Within PET-OMat-S+D3(BJ) (machine-learned potential), solid hydrogen peroxide (HO) (space group P41212) (+0.8% biaxial strain in the (110) plane) is found to have a cell volume per atom of 7.9 Å^3/atom. In experiments on unstrained HO (P41212), the volume is 8.24 Å³/atom (diffraction). Y2NiZn (space group P4/mmm) was studied in HSE06, where its cell volume per atom equals 21.1 Å^3/atom. TiV2Co6Sn3 (space group Immm) (at 16 GPa) was studied in r2SCAN, where its cell volume per atom equals 12.6 Å^3/atom. LuH2S2Cl (space group P21/m) was studied in BEEF-vdW, where its cell volume per atom equals 19.1 Å^3/atom. Within r2SCAN, PdCu2 (space group C2/m) (+1.2% uniaxial strain along [100]) is found to have a cell volume per atom of 12.7 Å^3/atom. Zr3Pt4Sb4 (space group I-42m) was studied in HISS, where its cell volume per atom equals 22.7 Å^3/atom. chalcostibite CuSbS2 (+1% uniaxial strain along [001]) was studied in r2SCAN+rVV10, where its cell volume per atom equals 20.6 Å^3/atom. As measured, unstrained CuSbS2 (Pnma) has a volume of 20.69 Å³/atom (diffraction). PbZn3TeS3 (space group Pm) was studied in r2SCAN, where its cell volume per atom equals 24.3 Å^3/atom. BaCa3Ge8 (space group R32) was studied in HISS, where its cell volume per atom equals 24.6 Å^3/atom. Within r2SCAN, Ga4Al2BP7 (space group R3m) is found to have a cell volume per atom of 19.1 Å^3/atom. Within r2SCAN+D3(BJ)-ATM, vacancy-ordered double perovskite Cs2TeI6 is found to have a cell volume per atom of 45.3 Å^3/atom. MoSiC2 (space group P63mc) was studied in BEEF-vdW, where its cell volume per atom equals 11.7 Å^3/atom. Within PET-OMat-S (machine-learned potential), Ag2HgSnSTe3 (space group Cm) (at 8 GPa) is found to have a cell volume per atom of 25.9 Å^3/atom. MnFe2Al3 (space group P4/mmm) was studied in PBEsol, where its cell volume per atom equals 11.8 Å^3/atom. Ge2BiSbSe5 (space group R3m) was studied in rVV10, where its cell volume per atom equals 27.6 Å^3/atom. Within PBEsol, GeTe (space group P63/mmc) is found to have a cell volume per atom of 26.3 Å^3/atom. Experiment gives GeTe (Fm-3m) a volume of 26.81 Å³/atom (diffraction).